* CrNb2S6 (C2/m, No. 12): r²SCAN+rVV10 log-log slope of magnetic moment versus volume 0.36, modulus of hydrostatic compression 33.2 GPa
* Hf3CuGa3 (C2/m): r²SCAN bandgap calculated with spin–orbit coupling (SOC) 0.00 eV
* BaCrO4 (P21/c, No. 14): r²SCAN size of the Cr NMR quadrupolar coupling CQ 5.48 MHz, highest-frequency Cr NQR line 3.01 MHz; vs measured: BaCrO4 (Pnma): quadrupole coupling 4.9 MHz (for Cr, for ⁵³Cr, at room temperature, by nuclear magnetic resonance, on a powder)
* NaAl(CO3)(OH)2 (Imma): r²SCAN shifted to the HSE06 gap photon energy at which the direct absorption coefficient reaches 1 μm⁻¹ 7.84 eV, theoretical onset energy in excess of the band gap Eg 0.78 eV, photon energy at which the direct absorption coefficient reaches 10 μm⁻¹ 8.03 eV, direct absorption coefficient at 589 nm 0.00 per μm, ideal solar cell efficiency for a 0.5 μm thick absorber with direct absorption only 0.0 %